Compound  Symmetry  Case  Theory  Remark  Result  experiment
F6MgMn2  R-3, no. 148  at 300 K  r²SCAN+U  -  lattice thermal conductivity κL in the a direction 2.5 W/mK; lattice thermal conductivity along [010] 2.5 W/mK; phonon thermal conductivity parallel to c 4.2 W/mK  -
InNaO6Si2 pyroxene  -  at 300 K  r2SCAN  -  lattice thermal conductivity 4.5 W/mK; phonon thermal conductivity of the isotopically pure crystal 4.5 W/mK; κL at 100 nm grain size 3.4 W/mK; thermal diffusivity due to phonons 1.9 mm²/s; constant-volume heat capacity 2.42 MJ/(m³ K); anharmonic phonon linewidth as a percentage of phonon frequency (weighted by heat capacity) 2.5  -
LaO6SbTi  P312, no. 149  at 300 K  r2SCAN  -  lattice thermal conductivity κL in the a direction 5.3 W/mK; lattice thermal conductivity along [010] 5.3 W/mK; phonon thermal conductivity parallel to c 4.3 W/mK  -
olivine cobalt(III) phosphate  -  at 600 K  r²SCAN+U  -  lattice thermal conductivity 3.5 W/mK; phonon thermal conductivity of the isotopically pure crystal 3.5 W/mK; κL at 100 nm grain size 2.8 W/mK; thermal diffusivity due to phonons 1.1 mm²/s; constant-volume heat capacity 3.23 MJ/(m³ K); anharmonic phonon linewidth as a percentage of phonon frequency (weighted by heat capacity) 4.3  -
CoMn2Sn  Imm2, no. 44  at 600 K  r2SCAN  metallic, and in good metals electrons carry most of the heat; the lattice part leaves out scattering by electrons, so may be too high  lattice thermal conductivity κL in the a direction 2.1 W/mK; lattice thermal conductivity along [010] 2.2 W/mK; phonon thermal conductivity parallel to c 1.8 W/mK  -
CoLa3O6  Cmc21, no. 36  at 600 K  r²SCAN+U  -  lattice thermal conductivity 1.6 W/mK; phonon thermal conductivity of the isotopically pure crystal 1.6 W/mK; κL at 100 nm grain size 1.4 W/mK; thermal diffusivity due to phonons 0.65 mm²/s; constant-volume heat capacity 2.50 MJ/(m³ K); anharmonic phonon linewidth as a percentage of phonon frequency (weighted by heat capacity) 6.2  -
MgSiO3 (magnesium metasilicate)  Pbcn, no. 60  at 600 K  r2SCAN  -  lattice thermal conductivity 3.1 W/mK; phonon thermal conductivity of the isotopically pure crystal 3.2 W/mK; κL at 100 nm grain size 3.0 W/mK; thermal diffusivity due to phonons 0.94 mm²/s; constant-volume heat capacity 3.35 MJ/(m³ K); anharmonic phonon linewidth as a percentage of phonon frequency (weighted by heat capacity) 3.5  -
Mg2SeTe  R3m, no. 160  at 300 K  r²SCAN+rVV10  -  lattice thermal conductivity 12 W/mK; phonon thermal conductivity of the isotopically pure crystal 13 W/mK; κL at 100 nm grain size 6.2 W/mK; thermal diffusivity due to phonons 9.4 mm²/s; constant-volume heat capacity 1.30 MJ/(m³ K); anharmonic phonon linewidth as a percentage of phonon frequency (weighted by heat capacity) 0.85  -
YbPO4  I41/amd  at 300 K  r2SCAN  -  lattice thermal conductivity 13 W/mK; phonon thermal conductivity of the isotopically pure crystal 13 W/mK; κL at 100 nm grain size 7.3 W/mK; thermal diffusivity due to phonons 5.3 mm²/s; constant-volume heat capacity 2.39 MJ/(m³ K); anharmonic phonon linewidth as a percentage of phonon frequency (weighted by heat capacity) 1.3  thermal conductivity 11.71 W/(m K) (polycrystal, 98% dense, 293 K, from thermal diffusivity and specific heat)
Be2P4SiSn  I-4, no. 82  at 300 K  r2SCAN  -  lattice thermal conductivity κL in the a direction 46 W/mK; lattice thermal conductivity along [010] 46 W/mK; phonon thermal conductivity parallel to c 37 W/mK  -
Al8C3N4  R-3m, no. 166  at 600 K  r2SCAN  metallic, and in good metals electrons carry most of the heat; the lattice part leaves out scattering by electrons, so may be too high  lattice thermal conductivity 22 W/mK; phonon thermal conductivity of the isotopically pure crystal 22 W/mK; κL at 100 nm grain size 15 W/mK; thermal diffusivity due to phonons 6.6 mm²/s; constant-volume heat capacity 3.31 MJ/(m³ K); anharmonic phonon linewidth as a percentage of phonon frequency (weighted by heat capacity) 1.3  -
CrO4Pd  Cmmm, no. 65  at 300 K  r2SCAN  -  lattice thermal conductivity κL in the a direction 27 W/mK; lattice thermal conductivity along [010] 32 W/mK; phonon thermal conductivity parallel to c 58 W/mK  -
LaNaPb2S4  I4/mmm, no. 139  at 300 K  r²SCAN+rVV10  -  lattice thermal conductivity 2.3 W/mK; phonon thermal conductivity of the isotopically pure crystal 2.3 W/mK; κL at 100 nm grain size 1.7 W/mK; thermal diffusivity due to phonons 1.5 mm²/s; constant-volume heat capacity 1.55 MJ/(m³ K); anharmonic phonon linewidth as a percentage of phonon frequency (weighted by heat capacity) 5.9  -
Bi2S6SnSr  R3, no. 146  at 300 K  r²SCAN+rVV10  -  lattice thermal conductivity 1.3 W/mK; phonon thermal conductivity of the isotopically pure crystal 1.3 W/mK; κL at 100 nm grain size 1.1 W/mK; thermal diffusivity due to phonons 0.90 mm²/s; constant-volume heat capacity 1.47 MJ/(m³ K); anharmonic phonon linewidth as a percentage of phonon frequency (weighted by heat capacity) 4.8  -
Ba4Ga2Te2S5  P4/mbm  at 600 K  r²SCAN+rVV10  -  lattice thermal conductivity 0.99 W/mK; phonon thermal conductivity of the isotopically pure crystal 1.0 W/mK; κL at 100 nm grain size 0.80 W/mK; thermal diffusivity due to phonons 0.68 mm²/s; constant-volume heat capacity 1.45 MJ/(m³ K); anharmonic phonon linewidth as a percentage of phonon frequency (weighted by heat capacity) 4.3  -
BiB2O4F  P32  at 600 K  r2SCAN  -  lattice thermal conductivity κL in the a direction 1.4 W/mK; lattice thermal conductivity along [010] 1.4 W/mK; phonon thermal conductivity parallel to c 2.2 W/mK  -
SnP2Se6  R3  at 300 K  r²SCAN+rVV10  -  lattice thermal conductivity κL in the a direction 2.9 W/mK; lattice thermal conductivity along [010] 2.9 W/mK; phonon thermal conductivity parallel to c 0.80 W/mK  -
Cs4SiTe4  P-43n, no. 218  at 300 K  r²SCAN+rVV10  -  lattice thermal conductivity 0.39 W/mK; phonon thermal conductivity of the isotopically pure crystal 0.39 W/mK; κL at 100 nm grain size 0.34 W/mK; thermal diffusivity due to phonons 0.46 mm²/s; constant-volume heat capacity 0.85 MJ/(m³ K); anharmonic phonon linewidth as a percentage of phonon frequency (weighted by heat capacity) 4.8  -
double perovskite Ca2O6ScTa  -  at 300 K  r2SCAN  -  lattice thermal conductivity 5.0 W/mK; phonon thermal conductivity of the isotopically pure crystal 5.0 W/mK; κL at 100 nm grain size 3.6 W/mK; thermal diffusivity due to phonons 1.9 mm²/s; constant-volume heat capacity 2.67 MJ/(m³ K); anharmonic phonon linewidth as a percentage of phonon frequency (weighted by heat capacity) 2.2  -
Na2Y2O(BO3)2  P21/c  at 300 K  r2SCAN  -  lattice thermal conductivity κL in the a direction 1.3 W/mK; lattice thermal conductivity along [010] 1.5 W/mK; phonon thermal conductivity parallel to c 1.6 W/mK  -
ErMoO4F  P21/c  at 300 K  r2SCAN  -  lattice thermal conductivity 2.7 W/mK; phonon thermal conductivity of the isotopically pure crystal 2.7 W/mK; κL at 100 nm grain size 2.0 W/mK; thermal diffusivity due to phonons 1.2 mm²/s; constant-volume heat capacity 2.33 MJ/(m³ K); anharmonic phonon linewidth as a percentage of phonon frequency (weighted by heat capacity) 2.8  -
Ba2LaMnSe5  Cmc21  at 300 K  r²SCAN+rVV10  -  lattice thermal conductivity 1.1 W/mK; phonon thermal conductivity of the isotopically pure crystal 1.1 W/mK; κL at 100 nm grain size 0.89 W/mK; thermal diffusivity due to phonons 0.81 mm²/s; constant-volume heat capacity 1.33 MJ/(m³ K); anharmonic phonon linewidth as a percentage of phonon frequency (weighted by heat capacity) 2.4  -
scheelite-type BiF4Li  -  at 300 K  r2SCAN  -  lattice thermal conductivity κL in the a direction 2.0 W/mK; lattice thermal conductivity along [010] 2.0 W/mK; phonon thermal conductivity parallel to c 2.3 W/mK  -
SrMnP2O7  P21/c  at 600 K  r²SCAN+U  -  lattice thermal conductivity 1.4 W/mK; phonon thermal conductivity of the isotopically pure crystal 1.4 W/mK; κL at 100 nm grain size 1.3 W/mK; thermal diffusivity due to phonons 0.50 mm²/s; constant-volume heat capacity 2.73 MJ/(m³ K); anharmonic phonon linewidth as a percentage of phonon frequency (weighted by heat capacity) 5.0  -